DFT results

Task: estimate the r²SCAN result for Sn2GeSi9 [P31m, no. 157].
Answer: heat of formation 0.1 eV per atom

Q: What does HSE06@PBE give for Rb2SiF6 [Fm-3m]?
A: The theoretical min. direct gap is 9.604 eV.

Task: estimate the GGA-PBE result for a neutral silicon vacancy (V_Si) in zinc-blende Si0.5Ge0.5 [F-43m, no. 216] (32-atom cell, Si-rich) (remark: doubtful).
Answer: E_form 2.7 eV

Experimentally, Si3N4 (amorphous) has an electron affinity of 2.1 eV.
Q: What does MS2 give for a (0001)-oriented β-trisilicon tetranitride surface (4.4 Å film)?
A: The electron affinity χ is 4.4 eV.

Q: What does SevenNet-0+D3(BJ) (machine-learned potential) give for Sb substituting for Hg in CdHgSSe [R3m] (under -1.5% of biaxial strain in the (0001) plane (on the ordered crystal's own axes), 1 in 7)?
A: The substitution energy E_sub is 0.2 eV.

Task: estimate the LDA result for a sheet of PbTiTe3 [R3m] (1 layer).
Answer: DOS within ~0.2 eV of E_F 0.549 states/eV per atom

Q: What does r²SCAN give for a (0 1 0)-oriented TaAsP surface [C2/m, no. 12] (10.0 Å film)?
A: The DOS within ~0.2 eV of E_F is 0.246 states/eV per atom.

Task: estimate the GGA-PBEsol result for the (1 1 1) surface plane of Nb3Sn (niobium-three-tin) [Pm-3m, no. 221] (4.8 Å film) (remark: doubtful: the k-mesh, or the interpolation on it, may be too coarse).
Answer: DOS within ~0.2 eV of E_F 1.113 states/eV per atom

Task: estimate the GGA-PBE result for ordered In2S2.5Se0.5 [C2, no. 5].
Answer: average volume per atom 24 A^3/atom

Measurements on TiC (Fm-3m) find a mean surface energy of 1.19 J/m² (face).
Q: What does r²SCAN give for a (0 0 1)-oriented cubic titanium(IV) carbide surface (4.3 Å film)?
A: The surface formation energy is 1.9 J m⁻².

Task: estimate the PW91 result for BiS2 [C2/m].
Answer: heat of formation -0.3 eV per atom

Task: estimate the PET-OMAD-S (machine-learned potential) result for Ca4SiI4 [P-43m, no. 215].
Answer: heat of formation -1.0 eV per atom

Q: What does PW91 give for a zirconium dopant on a hafnium site (Zr_Hf) (site 2 of 2) in Hf2MoWO10 [Cm, no. 8] (1 in 4) (remark: doubtful: the average over energy may be far from the value at the Fermi level itself, and can even change the other way)?
A: The DOS within ~0.4 eV of E_F is 0.027 states/eV per atom.

Q: What does HSE06@PBE give for a free-standing 2D crystal of SnGeSb4Te8 [C2/m, no. 12] (1 layer)?
A: The theoretical band gap is 0.9 eV.

As measured, NbSe2 (P63/mmc) has a work function of 5.9 eV.
Task: estimate the GGA-PBE result for a free-standing 2D crystal of NbSe2 (niobium(IV) selenide) [P63/mmc, no. 194] (3 layers).
Answer: work function Φ 5.7 eV

Q: What does MACE-MPA-0 (machine-learned potential) give for a neutral arsenic-on-gallium antisite defect (As_Ga) (site 2 of 2) in ordered Ga0.5Al0.5As [R3m, no. 160] (32-atom cell, from the pure elements)?
A: The E_form is 1.6 eV.

Q: What does GGA-PBE give for CuAu-ordered In0.5Ga0.5Sb?
A: The a-axis length is 4.540 Å and the c is 6.443 Å.

Q: What does GGA-PBEsol give for a (11-20)-oriented Ge5Si2C surface [P3m1, no. 156] (5.6 Å film)?
A: The work function Φ is 4.8 eV.

Task: estimate the GGA-PBE result for a (010) film of NbWSi4 (about 12 Å thick ({001} on the underlying tetragonal axes), with As for the outermost Si).
Answer: mean nearest-neighbour (NN) spacing 2.627 Å, height difference Δz between the highest and lowest atoms 10.93 Å and distance from a substituent to the closest unsubstituted atom of the slab 2.650 Å

Q: What does GGA-PBE give for a (110)-cut slab of HgTe (mercury(II) telluride) (about 14 Å thick, with S for the outermost Te)?
A: The electron affinity χ is 5.2 eV.

Q: What does r²SCAN give for a neutral Ta vacancy in a sheet of TaS2 (36-atom cell)?
A: The work function Φ is 5.3 eV.

When GaSe (phase not stated) is measured, the electron affinity is 3.35 eV.
Q: What does LDA give for a free-standing 2D crystal of GaSe (gallium monoselenide) [P-6m2, no. 187] (2 layers)?
A: The electron affinity χ is 4.3 eV.

In the lab, unstrained BaTiO3 (R3m) shows a = 5.655, c = 6.953 Å (diffraction).
Task: estimate the GGA-PBEsol result for rhombohedral BaTiO3 [R3m] (under +1% of biaxial strain in the (0001) plane).
Answer: a-axis length 5.706 Å and c 6.923 Å

Task: estimate the MACE-MPA-0 (machine-learned potential) result for Cd2Ni5Zn5 [P-3m1, no. 164].
Answer: bulk elastic modulus 99 GPa

Q: What does GGA-PBEsol give for a (0 0 1)-oriented FePtSi2 surface [P21, no. 4] (4.7 Å film) (remark: doubtful)?
A: The surface formation energy is 1.3 J m⁻².

Task: estimate the GGA-PBEsol result for InGaAl2Sb3As [Pm, no. 6].
Answer: density ρ 4.890 g/cc, mean nearest-neighbour (NN) spacing 2.586 Å, a-axis length 7.478 Å, lattice constant b 4.354 Å, c 7.505 Å and β (conventional cell) 109.4 degrees

Task: estimate the SevenNet-0 (machine-learned potential) result for a copper dopant on a platinum site (Cu_Pt) (next to 5 In and 3 Mg) in MgPt2In3 [R3m, no. 160] (1 in 8).
Answer: substitution energy E_sub 1.4 eV

Q: What does LDA give for a sheet of WTiSe4?
A: The DOS within ~0.4 eV of E_F is 0.566 states/eV per atom.

Q: What does PET-MAD-S 1.6+D3(BJ) (machine-learned potential) give for ReSSe [P-1, no. 2]?
A: The average volume per atom is 20 A^3/atom.

As measured, BiB3O6 (C2) has a band gap of 4.55 eV (single crystal).
Q: What does PBEsol0 give for α-BIBO?
A: The theoretical max. energy gap near E_F is 5.914 eV and the theoretical energy gap between occupied and unoccupied states is 5.914 eV.

Q: What does GGA-PBEsol give for the (101) surface of RuNiSi4 [P4/mmm] (6.4 Å film)?
A: The DOS within ~0.2 eV of E_F is 0.421 states/eV per atom.

Q: What does rev-vdW-DF2 give for Ge4OS3 [Pm, no. 6]?
A: The a-axis length is 4.426 Å, the lattice constant b is 3.513 Å, the c is 10.19 Å and the β (conventional cell) is 92.94 degrees.